Formula, Symmetry, Case, Method, Remark, Result, measured
SiC, P-6m2, +3.6% biaxial strain in the (0001) plane, rev-vdW-DF2, -, lattice constant a 3.209 Å; lattice constant c 6.580 Å; density 2.270 g/cm³; mean distance to the nearest neighbour 1.853 Å; shortest distance from C to its first shell of neighbours 1.853 Å; longest distance from C to its first shell of neighbours 1.853 Å, "unstrained SiC (mixed 4H and 6H, P63mc): density = 3.21 g/cm³ (ceramic, sintered with 1.5 wt% C added, about 0.6 wt% O in powder)"
WMoN2, P-3m1, -1.5% uniaxial strain along [1-100], GGA-PBEsol, -, theoretical band gap 0.00 eV, -
BaAl2TiO6, P4/mmm, -, GGA-PBEsol, -, formation energy -2.70 eV/atom, -
RuPdSi2, P2_1, -, GGA-PBEsol, -, formation energy -0.65 eV/atom, -
Mo2P3F3, Cmmm, at 6 GPa, r²SCAN, -, lattice constant a 8.476 Å; lattice constant b 9.223 Å; lattice constant c 3.932 Å; density 3.694 g/cm³; mean distance to the nearest neighbour 2.096 Å; shortest distance from Mo to its first shell of neighbours 1.979 Å, -
rutile MnF2, -, -, GGA-PBEsol, not the ground state, lattice constant a 4.866 Å; lattice constant c 3.296 Å; density 3.954 g/cm³; mean distance to the nearest neighbour 2.100 Å, "a = 4.873, c = 3.31 Å (rutile), density = 3.98 g/cm³ (single crystal)"
Pb2Zn2S3Se, P3m1, -, GGA-PBEsol, -, lowest optical phonon at the zone centre (negative if imaginary) -26.32 cm⁻¹, -
TaAlF5, Immm, -, PET-MAD-S 1.6 (machine-learned potential), doubtful: it includes the strain energy of another functional's geometry, formation energy -2.75 eV/atom, -
defect chalcopyrite HgAl2Te4, -, -, HSE06@PBE, -, theoretical band gap 1.86 eV, -
W3MoS4Se4, P3m1, "+2.4% uniaxial strain along [1-100], other dimensions held", PBE+D3(BJ), -, mean distance to the nearest neighbour 2.463 Å; shortest distance from W to its first shell of neighbours 2.416 Å; longest distance from W to its first shell of neighbours 2.549 Å, -
low-cristobalite AlPO4, -, -, GGA-PBEsol, doubtful: it includes the strain energy of another functional's geometry, formation energy -2.72 eV/atom, "AlPO4 (berlinite, P3121): formation enthalpy = -1733.4 kJ/mol (298.15 K)"
CsCl-type RuSi, -, -, GGA-PBE, -, lattice constant a 2.936 Å; density 8.472 g/cm³; mean distance to the nearest neighbour 2.543 Å, "a = 2.909 Å (CsCl type), density = 8.5 g/cm³ (β, B2)"
Ag2TaNbS6, Pmc2_1, -, rev-vdW-DF2, -, theoretical band gap 0.34 eV, -
wurtzite BP, P6_3mc, -, MACE-MPA-0+D3(BJ) (machine-learned potential), -, volume 11.4 Å³/atom, BP (F-43m): volume = 11.77 Å³/atom (diffraction)
Mg3CdZn4O8, Pm, -, GGA-PBE, -, formation energy -1.83 eV/atom, -
La2CoNiTe6, R-3, -, GGA-PBE, -, density of states within about 0.2 eV of the Fermi level 0.607 states/eV per atom, -
Bi-I, -, -, revPBE, -, volume 38.2 Å³/atom, volume = 35.38 Å³/atom (diffraction)
TiTa2NbRu4, Cmmm, -, SCAN, -, density of states within about 0.2 eV of the Fermi level 0.854 states/eV per atom, -
ordered In0.2Al0.8Sb, R3m, on the lattice of InGa4Sb5, revTPSS, -, theoretical smallest direct gap 1.049 eV, -
Sn4S3Se5, Cm, Cm order with 33% unlike pairs, PBE+D3(BJ), -, volume 24.4 Å³/atom, -
Ba2HgFeS4, P4/mmm, -1% biaxial strain in the (110) plane, SevenNet-l3i5 (machine-learned potential), -, volume 29.3 Å³/atom, -
AsSbSeTe2, -, 2D form, TPSS, doubtful, ionization energy 4.79 eV, -
PbHg2SSe2, P-3m1, -, GGA-PBE, -, bulk modulus 55 GPa, -
Hf2S2TeSe, P3m1, -, PBE+D3(BJ), -, volume 24.0 Å³/atom, -
CoF3, R-3c, -, RPBE, -, net magnetic moment 0.97 μB/atom, -
ordered Sc0.5Al0.5N, P-3m1, +0.75% biaxial strain in the (0001) plane, PET-OMAD-S (machine-learned potential), -, lowest optical phonon at the zone centre (negative if imaginary) 120.5 cm⁻¹, -
CoNiCu, C2, -, GGA-PBEsol, -, volume 10.7 Å³/atom, -
Nb2VN3, P-3m1, at 6 GPa, r²SCAN, -, density of states within about 0.2 eV of the Fermi level 0.568 states/eV per atom, -
LiTi3O4, Cmmm, -, SevenNet-0 (machine-learned potential), -, volume 9.3 Å³/atom, -
K5AuO2I2, Pbam, at 4 GPa, PBE0, -, theoretical smallest direct gap 4.722 eV, -
Zr2SnSiO8, I-4m2, +1% biaxial strain in the (001) plane, rigid-ion Morse (force field), -, "energy relative to the unstrained cell 3.421 meV/atom; mean in-plane stress, positive in tension 4.429 GPa", -
Mn2Sb, P4/nmm, no spin, GGA-PBEsol, -, density of states within about 0.2 eV of the Fermi level 1.433 states/eV per atom; energy relative to the ferromagnetic start -29.53 meV per Mn atom, -